* Ti4AuSiN2 in P-6m2: hybrid DFT (HSE06) theoretical bandgap 0.00 eV
* SrRuTeO6 in P312, at 5 GPa: r2SCAN+D3(BJ) magnetization M 0.22 μB/atom
* Ag8TiSc in No. 83: MACE-MPA-0 (machine-learned potential) formation energy per atom -0.06 eV atom⁻¹
* TaZn2Al in P4/mmm: DFT (PBEsol) second-order elastic constant C33 244.4 GPa, second-order elastic constant C44 104.7 GPa, Poisson's ratio ν_H in the Hill approximation 0.238, longitudinal wave speed c_L in a polycrystal 5.298 km s⁻¹, transverse elastic wave velocity in the polycrystal 3.104 km s⁻¹, Debye temperature from elastic wave velocities 418.1 K
* SnTi2N in No. 166, on the lattice of Ti2GeN: hybrid DFT (HSE06) (remark: without LO-TO splitting) top zone-centre optical mode 667 cm^-1
* Bi4Sb2S3 in P-3m1: PET-MAD-S 1.6+D3(BJ) (machine-learned potential) second-order elastic constant C44 30.05 GPa, Poisson's ratio ν_H in the Hill approximation 0.294
* AlGaBa2 in No. 160, +3% biaxial strain in the (0001) plane: DFT (r2SCAN) atomic volume 42.9 A^3/atom
* Heusler SnCo2Mn, +3% uniaxial strain along [110], other dimensions held: DFT (r2SCAN) lowest ω_opt(Γ) (< 0 if imaginary) 186.7 cm^-1
* AlGa2Y2N5 in No. 160: DFT (r2SCAN) average electron effective mass 0.20 m0
* SnSi2 in No. 141, -2.25% biaxial strain in the (001) plane, other dimensions held: AM05 (remark: doubtful: the gap is so narrow that the bands may be crossed or inverted) theoretical E_g (direct) 0.060 eV
* Ni2Dy2Te in No. 187: DFT (r2SCAN) formation energy per atom -0.84 eV atom⁻¹
* ZnNa2O2 in No. 139: DFT (PBEsol) average electron effective mass 0.49 m0
* PtNbS2Se2 in No. 164: rVV10 lowest ω_opt(Γ) (< 0 if imaginary) 28.35 cm^-1
* In2ScYN4 in No. 12: DFT (PBEsol) formation energy per atom -0.87 eV atom⁻¹
* AlGa2N3 in No. 119, at 7.5 GPa: hybrid DFT (HSE06) theoretical bandgap 4.04 eV; vs measured: AlGa2N3 (alloy, P63mc): band gap = 4.09 eV (film, photoluminescence peak)
* HgMn3Te4 in No. 160: MACE-MPA-0 (machine-learned potential) (remark: not the ground state) incompressibility 41 GPa
* Na4BrCl3 in No. 221: hybrid DFT (HSE06) (remark: doubtful: it includes the strain energy of another functional's geometry) excess enthalpy over a mechanical mixture of Fm-3m NaBr and Fm-3m NaCl 9.110 meV/atom
* RhLa2Ge in No. 38: HISS atomic volume 25.4 A^3/atom
* Ti4RhCu3 in P4mm: DFT (r2SCAN) formation energy per atom -0.27 eV atom⁻¹
* NiCoFe in No. 107: DFT (PBEsol) second-order elastic constant C12 117.2 GPa, second-order elastic constant C13 164.1 GPa, second-order elastic constant C33 298.6 GPa, second-order elastic constant C44 122.8 GPa, highest spin moment of any atom 2.538 μ_B, Poisson's ratio ν_H in the Hill approximation 0.330; vs measured: NiCoFe (Fm-3m): Poisson's ratio = 0.35 (polycrystal)
* Ti4ZrHfSc2Sb4 in No. 38: PET-OMat-S (machine-learned potential) polycrystalline shear modulus in the Voigt-Reuss-Hill approximation 48.96 GPa, isotropic Young's modulus in the Voigt–Reuss–Hill (VRH) scheme 126.8 GPa, frequency of the highest optical mode at Γ in the computed cell 272.2 cm^-1, excess enthalpy over a mechanical mixture of I4mm ScHfTi2Sb2 and I4mm ScZrTi2Sb2 0.118 meV/atom, Poisson's ratio ν_H in the Hill approximation 0.295, longitudinal wave speed c_L in a polycrystal 4.929 km s⁻¹
* Zn3CdS4 in No. 160, at 0.5 GPa: SevenNet-0 (machine-learned potential) atomic volume 21.5 A^3/atom
* BaSe3 in Pc: DFT (r2SCAN) (remark: doubtful: it relaxed to a cell whose proportions differ from the given one's by over 8%) static dielectric constant κ 10.2
* AlHfSi in No. 153: DFT (LDA) (remark: doubtful: it includes the strain energy of another functional's geometry) formation energy per atom -0.32 eV atom⁻¹